SrMg2P2 in P-3m1; PET-MAD-S 1.6 (machine-learned potential); atomic volume: 23.2 Å3/atom
tetragonal MgCdSi2P4 in I-4; LDA; atomic volume: 20.6 Å3/atom
Sc2In2S in R-3m, -1% uniaxial strain along [11-20]; PBEsol; lowest q = 0 optical phonon frequency ν_opt (minus sign if imaginary): 47.53 cm⁻¹
trigonal Mg2STe in P3m1; PBEsol+D3; atomic volume: 27.4 Å3/atom
Ti3MoSi2 in Fmm2; MACE-MPA-0 (machine-learned potential) (remark: without LO-TO splitting); ω_max(Γ): 347 cm⁻¹
monoclinic As2Te5 in C2/m; rVV10; ΔH_f: 0.05 eV atom⁻¹
tetragonal HfIr5Al4 in P4/mmm; LDA; N(E) within ~0.2 eV of E_F: 0.232 states/eV per atom
GaAlBP3 in P3m1, at 8 GPa; PBEsol; lowest q = 0 optical phonon frequency ν_opt (minus sign if imaginary): 69.83 cm⁻¹; lattice thermal conductivity at room temperature, averaged over x, y and z: 35.03 W/m·K; κ_lat ⊥ c at room temperature: 40.95 W/m·K; phonon thermal conductivity along the c-axis at room temperature: 23.19 W/m·K; average lattice thermal conductivity of the isotopically pure crystal at room temperature: 36.16 W/m·K
monoclinic BeMg3Te4 in Cm; PBEsol (remark: without LO-TO splitting); ω_max(Γ): 437 cm⁻¹
cubic PbHg3Te4 in P-43m; PBEsol; lowest q = 0 optical phonon frequency ν_opt (minus sign if imaginary): 10.44 cm⁻¹
orthorhombic CaLaPt4 in Immm; r2SCAN+SOC; N(E) within ~0.2 eV of E_F: 0.673 states/eV per atom
tetragonal Zn5Ag in P4/mmm; LDA; atomic volume: 13.4 Å3/atom
tetragonal MgGa2Te4 in P-42m; AK13; calculated E_g (direct): 1.575 eV
orthorhombic MgHgO2 in Pmmn; MS-B86bl (remark: doubtful: it includes the strain energy of another functional's geometry); ΔH_f: -1.25 eV atom⁻¹
NiAs-type BaO in P63/mmc; PET-OMat-S (machine-learned potential); lowest q = 0 optical phonon frequency ν_opt (minus sign if imaginary): 78.02 cm⁻¹
Ta4Co7Rh in P-1; SevenNet-0 (machine-learned potential); bulk elastic modulus: 211 GPa
trigonal CaAl2Si2O8 in P-3; rigid-ion Morse (force field); atomic volume: 12.4 Å3/atom; vs measured: CaAl2Si2O8 (P-1): volume 12.85 Å³/atom (diffraction)
rhombohedral MgCd2ZnSe4 in R3m; r2SCAN+D3(BJ); atomic volume: 26.2 Å3/atom
rhombohedral InGa4P3As2 in R3m, +1.5% uniaxial strain along [11-20]; MN12-SX; calculated E_g (direct): 1.282 eV
zinc-blende GaN in F-43m; HSE06; calculated band-gap energy: 3.00 eV; vs measured: band gap 3.23 eV (β, 300 K, direct)
rhombohedral Sr2PdSe in R-3m, on the lattice of Ba2PdSe; LDA; calculated E_g (direct): 0.755 eV
tetragonal Pb3ZnSe4 in P4/mmm; PBEsol; C44: 13.82 GPa; ν_VRH: 0.284; polycrystalline longitudinal sound velocity: 3.298 km/s; transverse acoustic velocity v_T in polycrystalline form: 1.813 km/s; Debye temperature (elastic): 202.2 K
beta-Y2Si2O7 in C2/m, +2% biaxial strain in the (001) plane, other dimensions held; MGGAC; calculated band-gap energy: 5.48 eV
CaCu2SiSe2Te2 in C2; PBEsol (remark: doubtful: it relaxed to a cell whose proportions differ from the given one's by over 8%); atomic volume: 23.7 Å3/atom